1. FeLiO₄Sn [Pmc2₁, No. 26]: r2SCAN+U net magnetic moment μ 0.00 Bohr magnetons per atom
2. B₂Cr [R3̄m, No. 166]: r2SCAN bulk elastic modulus 285 GPa [lab value: B2Cr (P6/mmm): bulk modulus 240.2 GPa (single crystal, 300 K, rectangular parallelepiped resonance)]
3. Au₅In₂Pt [Pmm2, No. 25]: r2SCAN net magnetic moment μ 0.00 Bohr magnetons per atom
4. Cs2TiAl2As4 [P42/mcm]: r2SCAN+rVV10 formation energy -0.78 eV per atom
5. AuTe₂Y [Pmn2₁, No. 31]: r2SCAN+rVV10 net magnetic moment μ 0.00 Bohr magnetons per atom
6. CaGd2InN [P4/mmm]: r2SCAN average volume per atom 23.2 A^3/atom
7. OSi₃U₅ [P6₃/mcm, No. 193]: r2SCAN volumetric mass density 11.87 g/cm^3, cohesive energy 5.76 eV per atom, N(E_F) 0.96 per eV per atom
8. MnCrO2 [C2/c], transition: Curie: PBE force theorem, mean field mean-field Curie temperature from the magnetic force theorem 797 K
9. BCoW₄ [I422, No. 97]: r2SCAN formation energy -0.03 eV per atom
10. rock-salt AgF [Fm3̄m, No. 225]: HSE06 average volume per atom 15.6 A^3/atom [lab value: volume 14.89 Å³/atom (diffraction)]
11. AsIIr [P3̄m1, No. 164]: HSE06 calculated band gap 1.07 eV
12. LaNi2Sn2 [I4/mmm]: r2SCAN average volume per atom 20.3 A^3/atom
13. In₂S₄Zn [Pbam, No. 55]: PBE average volume per atom 22.8 A^3/atom [lab value: In2S4Zn (R3m): volume 22.90 Å³/atom (diffraction)]
14. elpasolite AlF₆NaRb₂: an optimally tuned hybrid with spin-orbit coupling calculated band gap 13.08 eV
15. CFe₂SiSm [Cmcm, No. 63]: PBE (remark: 4f moments left out) maximum atomic magnetic moment μ_max 0.69 Bohr magnetons, spontaneous magnetization 0.00 T, spin polarization ratio at the Fermi energy (absolute value) 0.0 %, magnetic energy difference ΔE = E_other − E_FM (lowest-energy other order) -6 meV per magnetic atom
16. Nb₂O₃Ta [P4/mmm, No. 123]: r2SCAN bulk elastic modulus 268 GPa
17. Cu₂I₄Pd [I4/m, No. 87]: HSE06+D3 calculated band gap 1.49 eV
18. Fe₂PrSi₂ [I4/mmm, No. 139], compare: elements: PBEsol (remark: 4f moments left out) highest PBEsol on-site magnetic moment 0.00 Bohr magnetons
19. H₃Na₂Pt [P4/mmm, No. 123]: HSE06 calculated smallest direct gap 1.85 eV, volumetric mass density 4.40 g/cm^3
20. NaO₃Ru [C2/m, No. 12]: r2SCAN+rVV10 net magnetic moment μ 0.00 Bohr magnetons per atom
21. CrFeH₂O₄ [Cc, No. 9]: r2SCAN+U net magnetic moment μ 0.00 Bohr magnetons per atom
22. AuBa₃ [P6₃/mmc, No. 194]: r2SCAN volumetric mass density 4.59 g/cm^3, cohesive energy 2.78 eV per atom
23. InPd₉ [P4/m, No. 83]: PBE average volume per atom 15.7 A^3/atom
24. Eu₃F₅H [Imm2, No. 44]: r2SCAN+U, with Eu²⁺ and U = 5 eV lowest-lying empty 4f level position calculated with r2SCAN + Hubbard U 12.9 eV, energy position of the topmost occupied 4f state from r²SCAN+U 2.2 eV